Computed values

Compound & Space group & Method & Electronic contribution to the dielectric constant from r2SCAN & experiment \\
\hline
triclinic Ga5 Hg4 K1 S6 Se6 & P1, no. 1 & r²SCAN & 6.49 & - \\
triclinic Al6 Cu3 Li3 S13 Se1 Zn2 & P1, no. 1 & r²SCAN & 5.07 & - \\
CuPN2 & I-42d & r²SCAN & 6.07 & - \\
beta-Lu$_{2}$Si$_{2}$O$_{7}$ & - & r²SCAN & 3.10 & - \\
orthorhombic F2 O4 Zn5 & Pmn2$_{1}$, no. 31 & r²SCAN & 3.80 & - \\
monoclinic Sc2 Se2 Te1 & C2, no. 5 & r²SCAN & 9.93 & - \\
orthorhombic Ac1 As1 Cd1 Se1 & Pmmn, no. 59 & r²SCAN & 9.06 & - \\
GaO & Pbca & r²SCAN & 4.22 & - \\
hexagonal I2 Si1 & P6$_{3}$/m, no. 176 & r²SCAN & 3.29 & - \\
Li3Sb2(PO4)3 & P21/c & r²SCAN & 3.02 & - \\
monoclinic Cu2 Ga2 S3 Te1 & C2, no. 5 & r²SCAN & 8.58 & - \\
rhombohedral Ca1 Ge3 O9 Th1 & R$\bar{3}$, no. 148 & r²SCAN & 3.78 & - \\
triclinic In1 P5 Ru1 Si2 & P1, no. 1 & r²SCAN & 15.30 & - \\
orthorhombic In2 O11 Zn8 & Immm, no. 71 & r²SCAN & 4.48 & - \\
triclinic Ag24 Br8 O1 S7 & P$\bar{1}$, no. 2 & r²SCAN & 6.73 & - \\
delafossite CuRhO$_{2}$ & - & r²SCAN & 9.72 & - \\
orthorhombic Cs1 La1 Te3 Zn1 & Cmcm, no. 63 & r²SCAN & 5.63 & - \\
triclinic ordered Ba$_{0.5}$Ca$_{0.5}$H$_{2}$ & P$\bar{1}$, no. 2 & r²SCAN & 4.09 & - \\
orthorhombic Cu1 Ga1 S1 Te1 & I2$_{1}$2$_{1}$2$_{1}$, no. 24 & r²SCAN & 9.73 & - \\
orthorhombic Mg1 Mo1 O6 Te1 & P2$_{1}$2$_{1}$2, no. 18 & r²SCAN & 4.23 & - \\
monoclinic As3 Be2 Ge2 P1 & C2, no. 5 & r²SCAN & 10.75 & - \\
SiC & Pnma & r²SCAN & 6.57 & SiC (F-43m): electronic permittivity = 6.52 \\
triclinic Br1 Cs6 F35 Nb1 Ta5 & P1, no. 1 & r²SCAN & 2.25 & - \\
monoclinic B2 O11 Sn4 & P2/c, no. 13 & r²SCAN & 3.65 & - \\
triclinic As1 S2 Te1 & P1, no. 1 & r²SCAN & 7.81 & - \\
monoclinic Al2 O7 Si2 & C2/c, no. 15 & r²SCAN & 2.71 & - \\
AlSiAsO6 & P42nm & r²SCAN & 3.59 & - \\
orthorhombic Al1 Na3 Te3 & Cmce, no. 64 & r²SCAN & 4.46 & - \\
β-V$_{2}$O$_{5}$ & - & r²SCAN & 6.01 & V2O5 (Pmmn): electronic permittivity = 4 \\
Na2HfGeO5 & P4/nmm & r²SCAN & 3.02 & - \\
hexagonal K1 Nb1 O2 & P6$_{3}$/mmc, no. 194 & r²SCAN & 7.95 & - \\
Ca4ZnO5 & R-3m & r²SCAN & 3.77 & - \\